First-principles data

## trigonal Pd5Ni [P-3m1], Cd-for-Pd substitution (site 1 of 3), 1 out of 20
DFT-PBE results
unit-cell parameter a: 2.776 angstrom
c-axis length: 13.37 angstrom
doped-site bond distance d_avg, averaged over the 12 nearest neighbours: 2.811 angstrom
volumetric strain based on volume per atom: 1.011 %

## monoclinic gallium nitride [C2/m]
DFT-r2SCAN results
unit-cell parameter a: 5.476 angstrom
unit cell dimension b: 3.160 angstrom
c-axis length: 5.839 angstrom
density ρ: 5.796 g/cm³
average distance from each atom to its closest neighbor: 1.755 angstrom
mean separation ⟨d⟩ between nitrogen and its 4 closest neighbors: 1.871 angstrom
measured: GaN (wurtzite, P63mc): density 6.15 g/cm³ (300 K)

## Hf5Ga3 [P63/mcm]
DFT-PBE results
unit-cell parameter a: 8.024 angstrom
c-axis length: 5.713 angstrom
measured: a = 7.962, c = 5.677 Å (diffraction)

## Ba2AgO6I [Fm-3m], Br substituting for I, 1 in 4
DFT-PBEsol results
unit-cell parameter a: 8.365 angstrom
doped-site bond distance d_avg, averaged over the 6 nearest neighbours: 1.875 angstrom
volumetric strain based on volume per atom: -1.821 %

## tetragonal Hf2Ge [I4/mcm], Zr-for-Hf substitution, 25% Zr substitution
DFT-r2SCAN results
unit-cell parameter a: 6.616 angstrom
c-axis length: 5.298 angstrom
doped-site bond distance d_avg, averaged over the 15 nearest neighbours: 3.211 angstrom
volumetric strain based on volume per atom: 1.214 %

## trigonal ordered Si0.5Ge0.5 [P3m1]
DFT-PBEsol results
unit-cell parameter a: 3.929 angstrom
c-axis length: 9.626 angstrom
density ρ: 3.899 g/cm³
average distance from each atom to its closest neighbor: 2.397 angstrom
d_min (non-H atoms only): 2.387 angstrom

## trigonal GeSi2C2Sn [P3m1]
DFT-PBE results
unit-cell parameter a: 3.524 angstrom
c-axis length: 8.818 angstrom

## hexagonal ordered W0.25Mo0.75N [P-6m2], C-for-N substitution (next to 3 Mo and 3 W), 1 out of 16
DFT-PBEsol results
unit-cell parameter a: 2.838 angstrom
c-axis length: 11.33 angstrom
doped-site bond distance d_avg, averaged over the 6 nearest neighbours: 2.158 angstrom
volumetric strain based on volume per atom: 0.193 %

## WSeTe, sheet
DFT-r2SCAN results
unit-cell parameter a: 3.434 angstrom
thickness excluding van der Waals radii: 3.459 angstrom

## trigonal MnFe5Se6 [P-3m1]
DFT (LDA) results
unit-cell parameter a: 3.484 angstrom
c-axis length: 15.51 angstrom

## triclinic Cd3SSeTe [P1], As-for-Te substitution (site 1 of 2), 1 out of 4
DFT-PBE results
unit-cell parameter a: 4.362 angstrom
unit cell dimension b: 7.573 angstrom
c-axis length: 11.72 angstrom
doped-site bond distance d_avg, averaged over the 4 nearest neighbours: 2.626 angstrom
volumetric strain based on volume per atom: -2.173 %

## monoclinic cadmium chloride [C2/m]
rev-vdW-DF2 results
unit-cell parameter a: 6.678 angstrom
unit cell dimension b: 3.855 angstrom
c-axis length: 6.214 angstrom

## orthorhombic ordered Ge0.5Si0.5O2 [P21212]
DFT-PBE results
unit-cell parameter a: 4.245 angstrom
unit cell dimension b: 4.697 angstrom
c-axis length: 5.264 angstrom
density ρ: 5.212 g/cm³
average distance from each atom to its closest neighbor: 1.828 angstrom
minimum distance between any two atoms: 1.802 angstrom

## triclinic Ba2NaAgCu2O4 [P-1]
DFT-PBE results
unit-cell parameter a: 5.532 angstrom
unit cell dimension b: 6.391 angstrom
c-axis length: 6.794 angstrom

## Cd2SSe [Cm]
DFT-r2SCAN results
unit-cell parameter a: 15.69 angstrom
unit cell dimension b: 4.256 angstrom
c-axis length: 7.366 angstrom
density ρ: 5.135 g/cm³
average distance from each atom to its closest neighbor: 2.579 angstrom
cell angle beta (conventional cell): 118.0 deg

## monoclinic B3Al2As5 [C2], Ge-for-B substitution (site 2 of 2), 16.7% Ge substitution
DFT-PBE results
unit-cell parameter a: 11.52 angstrom
unit cell dimension b: 5.293 angstrom
c-axis length: 8.259 angstrom
doped-site bond distance d_avg, averaged over the 4 nearest neighbours: 2.483 angstrom
volumetric strain based on volume per atom: 5.640 %

## MnReS4 [P-1]
PBE+D3(BJ) results
unit-cell parameter a: 6.175 angstrom
unit cell dimension b: 6.216 angstrom
c-axis length: 6.332 angstrom
density ρ: 6.074 g/cm³
average distance from each atom to its closest neighbor: 2.285 angstrom
average layer-to-layer distance: 5.870 angstrom

## trigonal ordered Sn0.25Ge0.625Si0.125 [P3m1], Sb-for-Sn substitution (next to 1 Ge and 3 Si), 1 out of 8
DFT-PBE results
unit-cell parameter a: 4.223 angstrom
c-axis length: 13.75 angstrom
doped-site bond distance d_avg, averaged over the 4 nearest neighbours: 2.675 angstrom
volumetric strain based on volume per atom: 0.444 %

## rhombohedral ZnSnBi2 [R3m]
DFT-PBEsol results
unit-cell parameter a: 4.599 angstrom
c-axis length: 22.13 angstrom
density ρ: 7.402 g/cm³
average distance from each atom to its closest neighbor: 2.772 angstrom
minimum distance between any two atoms: 2.676 angstrom

## hexagonal Re2C [P63/mmc], Ag-for-Re substitution, 25% Ag substitution
DFT-r2SCAN results
unit-cell parameter a: 2.865 angstrom
c-axis length: 10.31 angstrom
doped-site bond distance d_avg, averaged over the 3 nearest neighbours: 2.409 angstrom

## trigonal ordered Mg0.5Zn0.5O [P3m1]
DFT-PBEsol results
unit-cell parameter a: 3.228 angstrom
c-axis length: 15.77 angstrom

## monoclinic HfMoN2O2 [C2/m]
DFT-r2SCAN results
unit-cell parameter a: 12.95 angstrom
unit cell dimension b: 3.915 angstrom
c-axis length: 6.835 angstrom
density ρ: 6.703 g/cm³
average distance from each atom to its closest neighbor: 1.910 angstrom
cell angle beta (conventional cell): 107.0 deg

## orthorhombic ordered Sc0.6In0.4N [Immm]
DFT-PBEsol results
unit-cell parameter a: 3.229 angstrom
unit cell dimension b: 4.552 angstrom
c-axis length: 16.00 angstrom
density ρ: 6.137 g/cm³
average distance from each atom to its closest neighbor: 2.246 angstrom
minimum distance between any two atoms: 2.214 angstrom

## monoclinic Ga2Al2GeO8 [C2/m], Cd-for-Ga substitution, 1 out of 4
DFT-PBE results
unit-cell parameter a: 12.65 angstrom
unit cell dimension b: 3.027 angstrom
c-axis length: 9.532 angstrom
doped-site bond distance d_avg, averaged over the 6 nearest neighbours: 2.221 angstrom
volumetric strain based on volume per atom: 4.751 %

## GeSe, sheet
DFT-PBE results
unit-cell parameter a: 3.969 angstrom
unit cell dimension b: 4.273 angstrom
average distance from each atom to its closest neighbor: 2.542 angstrom
thickness excluding van der Waals radii: 2.609 angstrom
mean separation ⟨d⟩ between selenium and its 3 closest neighbors: 2.621 angstrom

## L10 FePt [P4/mmm]
DFT-PBEsol results
unit-cell parameter a: 2.687 angstrom
c-axis length: 3.712 angstrom
measured: a = 2.722, c = 3.7 Å

## hexagonal TiMoTe4 [P-6m2]
rVV10 results
unit-cell parameter a: 3.693 angstrom
c-axis length: 13.94 angstrom

## hexagonal WTaTe4 [P-6m2], Fe-for-W substitution, 1 out of 4
rev-vdW-DF2 results
unit-cell parameter a: 3.614 angstrom
c-axis length: 13.77 angstrom
doped-site bond distance d_avg, averaged over the 6 nearest neighbours: 2.651 angstrom
volumetric strain based on volume per atom: -0.928 %

## Hf2Zr2CN3 [R3m]
DFT-PBE results
unit-cell parameter a: 3.250 angstrom
c-axis length: 31.86 angstrom

## ordered SnSe0.5S1.5, 2D sheet
DFT-PBE results
unit-cell parameter a: 7.484 angstrom
average distance from each atom to its closest neighbor: 2.625 angstrom
thickness excluding van der Waals radii: 3.285 angstrom
mean separation ⟨d⟩ between tin and its 6 closest neighbors: 2.635 angstrom

## InGa4P5 [R3m]
DFT-PBEsol results
unit-cell parameter a: 3.903 angstrom
c-axis length: 47.98 angstrom
density ρ: 4.317 g/cm³
average distance from each atom to its closest neighbor: 2.366 angstrom
minimum distance between any two atoms: 2.342 angstrom

## rhombohedral InBP2 [R3m], Si-for-In substitution, 1 out of 7
DFT-PBE results
unit-cell parameter a: 3.637 angstrom
c-axis length: 18.81 angstrom
doped-site bond distance d_avg, averaged over the 4 nearest neighbours: 2.270 angstrom
volumetric strain based on volume per atom: -3.086 %